[hybrid DFT (HSE06)] MgTe (magnesium telluride) [P42/mnm], +0.5% uniaxial strain along [100]: c-axis lattice parameter = 4.624 Å, ρ_calc = 3.586 g/cm3, average distance from each atom to its closest neighbor = 2.780 Å, d_min(Mg–first shell) = 2.780 Å, maximum first-shell bond length around magnesium = 2.815 Å, mean lateral strain ε_lat = -0.244 % [observed: unstrained MgTe (phase not stated): density = 3.86 g/cm³ (hexagonal)]
[DFT (r2SCAN)] Ta (tantalum metal) [Cccm] (remark: doubtful): c-axis lattice parameter = 14.65 Å
[DFT (r2SCAN)] Pt3Te2 (platinum telluride) [R32], -1.5% biaxial strain in the (11-20) plane: c-axis lattice parameter = 7.956 Å, ρ_calc = 13.31 g/cm3, average distance from each atom to its closest neighbor = 2.641 Å, d_min(Te–first shell) = 2.637 Å, maximum first-shell bond length around tellurium = 2.727 Å, strain component in the direction normal to (11-20) = 1.593 %
[DFT (r2SCAN)] ordered In0.6Al0.4P [R3m], -1% biaxial strain in the (11-20) plane: c-axis lattice parameter = 49.26 Å, ρ_calc = 3.954 g/cm3, average distance from each atom to its closest neighbor = 2.433 Å, d_min(P–first shell) = 2.341 Å, maximum first-shell bond length around phosphorus = 2.547 Å, strain component in the direction normal to (11-20) = 0.688 %
[r²SCAN+D3(BJ)] cinnabar (mercuric sulfide): c-axis lattice parameter = 9.555 Å, ρ_calc = 7.998 g/cm3, average distance from each atom to its closest neighbor = 2.388 Å, closest interatomic contact involving mercury = 2.388 Å [observed: a = 4.146, c = 9.497 Å (cinnabar), density = 8.09 g/cm³ (red, 298 K)]
[hybrid DFT (HSE06)] ordered MgSe0.5S0.5 [P-4m2], -2% uniaxial strain along [100]: c-axis lattice parameter = 5.875 Å, ρ_calc = 2.738 g/cm3, average distance from each atom to its closest neighbor = 2.483 Å, d_min(Se–first shell) = 2.546 Å, maximum first-shell bond length around selenium = 2.553 Å, mean lateral strain ε_lat = 0.656 %
[DFT-PBEsol] intermetallic Pu2Pd2In [P4/mbm] (remark: not the ground state; doubtful): c-axis lattice parameter = 3.910 Å
[DFT (r2SCAN)] MoCr3Al2C2 [P3m1], -0.5% biaxial strain in the (10-10) plane: c-axis lattice parameter = 12.80 Å, ρ_calc = 5.995 g/cm3, average distance from each atom to its closest neighbor = 2.143 Å, d_min(Mo–first shell) = 2.101 Å, maximum first-shell bond length around molybdenum = 2.106 Å, strain component in the direction normal to (10-10) = 0.285 %
[DFT-PBEsol] intermetallic Sc2FeCo3 [R-3m], +0.8% biaxial strain in the (0001) plane (remark: doubtful): c-axis lattice parameter = 11.37 Å
[hybrid DFT (HSE06)] BeZn2Se2Te [P3m1], +0.75% biaxial strain in the (10-10) plane: c-axis lattice parameter = 19.84 Å, ρ_calc = 5.093 g/cm3, average distance from each atom to its closest neighbor = 2.396 Å, d_min(Te–first shell) = 2.455 Å, maximum first-shell bond length around tellurium = 2.652 Å, strain component in the direction normal to (10-10) = -0.533 %
[DFT (r2SCAN)] Co5GaAs (cobalt gallium arsenide) [P4/mmm] (remark: doubtful: two programs disagree under PBEsol): c-axis lattice parameter = 5.617 Å
[DFT-PBEsol] intermetallic LiVPt2 [P4/mmm] (remark: doubtful): c-axis lattice parameter = 7.011 Å
[HSE06+D3] SeO2 [Pmc21], +2% biaxial strain in the (010) plane (remark: doubtful: two programs disagree under rev-vdW-DF2): c-axis lattice parameter = 7.959 Å
[DFT (r2SCAN)] intermetallic Hf4Nb4Mo [I4/mmm], +1.2% uniaxial strain along [100]: c-axis lattice parameter = 3.338 Å, ρ_calc = 11.19 g/cm3, average distance from each atom to its closest neighbor = 2.809 Å, d_min(Mo–first shell) = 2.820 Å, maximum first-shell bond length around molybdenum = 2.820 Å, mean lateral strain ε_lat = -0.367 %
[DFT-PBEsol] Mn4GaGe3 [R3], +2.4% biaxial strain in the (10-10) plane: c-axis lattice parameter = 8.413 Å, ρ_calc = 8.006 g/cm3, average distance from each atom to its closest neighbor = 2.400 Å, d_min(Ge–first shell) = 2.357 Å, maximum first-shell bond length around germanium = 3.003 Å, strain component in the direction normal to (10-10) = -1.837 %
[DFT (r2SCAN)] intermetallic Nb2Co2In [P4/mbm], -1.5% uniaxial strain along [100]: c-axis lattice parameter = 3.089 Å, ρ_calc = 9.211 g/cm3, average distance from each atom to its closest neighbor = 2.565 Å, d_min(Nb–first shell) = 2.549 Å, maximum first-shell bond length around niobium = 2.611 Å, mean lateral strain ε_lat = 0.530 %
[hybrid DFT (HSE06)] Ga2Te5 (digallium pentatelluride) [I4/m], +2% uniaxial strain along [100]: c-axis lattice parameter = 6.897 Å, ρ_calc = 5.555 g/cm3, average distance from each atom to its closest neighbor = 2.699 Å, d_min(Te–first shell) = 2.647 Å, maximum first-shell bond length around tellurium = 3.024 Å [observed: unstrained Ga2Te5 (I4/m): a = 7.913, c = 6.848 Å (X-ray diffraction); unstrained Ga2Te5 (tetragonal, I4/m): density = 5.85 g/cm³]
[DFT (r2SCAN)] intermetallic NbMo3Co3 [P-6m2], -1.5% uniaxial strain along [11-20]: c-axis lattice parameter = 4.767 Å, ρ_calc = 9.921 g/cm3, average distance from each atom to its closest neighbor = 2.450 Å, d_min(Nb–first shell) = 2.730 Å, maximum first-shell bond length around niobium = 3.008 Å, mean lateral strain ε_lat = 0.411 %
[DFT (r2SCAN)] α-dipotassium ditelluride, at 0.5 GPa (remark: doubtful: differences from other cells or methods may come from unequal k-meshes, smearings or other settings): c-axis lattice parameter = 6.421 Å, ρ_calc = 3.323 g/cm3, average distance from each atom to its closest neighbor = 3.178 Å [observed: KTe (P-62m) at ambient pressure: a = 9.664, c = 6.478 Å (diffraction)]
[HSE06+D3] N (elemental nitrogen) [P63/mmc], +2% biaxial strain in the (0001) plane (remark: doubtful: two programs disagree under rev-vdW-DF2): c-axis lattice parameter = 7.335 Å [observed: unstrained N2 (β, hexagonal, P63/mmc): a = 4.04, c = 6.6 Å (39 K)]
[DFT (r2SCAN)] Sc3FeGa3Ge2 (scandium iron gallium germanide) [P-62m], +2% biaxial strain in the (10-10) plane: c-axis lattice parameter = 4.038 Å, ρ_calc = 5.811 g/cm3, average distance from each atom to its closest neighbor = 2.591 Å, d_min(Ga–first shell) = 2.534 Å, maximum first-shell bond length around gallium = 2.681 Å, strain component in the direction normal to (10-10) = -1.336 %
[DFT (r2SCAN)] Cd5S3Se3Zn [P3m1], -0.75% biaxial strain in the (10-10) plane: c-axis lattice parameter = 20.54 Å, ρ_calc = 5.119 g/cm3, average distance from each atom to its closest neighbor = 2.530 Å, d_min(Zn–first shell) = 2.444 Å, maximum first-shell bond length around zinc = 2.503 Å, strain component in the direction normal to (10-10) = 0.851 %
[DFT (r2SCAN)] CaPd2SiP [I4mm], +0.5% uniaxial strain along [100]: c-axis lattice parameter = 9.886 Å, ρ_calc = 6.093 g/cm3, average distance from each atom to its closest neighbor = 2.494 Å, d_min(Si–first shell) = 2.235 Å, maximum first-shell bond length around silicon = 2.447 Å, mean lateral strain ε_lat = -0.137 %
[DFT (r2SCAN)] BaAg2Ge2 (barium silver germanide) [I4/mmm], +2.4% uniaxial strain along [100]: c-axis lattice parameter = 10.60 Å, ρ_calc = 7.125 g/cm3, average distance from each atom to its closest neighbor = 2.785 Å, d_min(Ge–first shell) = 2.501 Å, maximum first-shell bond length around germanium = 2.754 Å, mean lateral strain ε_lat = -0.590 % [observed: unstrained BaAg2Ge2 (ThCr2Si2 type, I4/mmm): a = 4.58, c = 10.69 Å]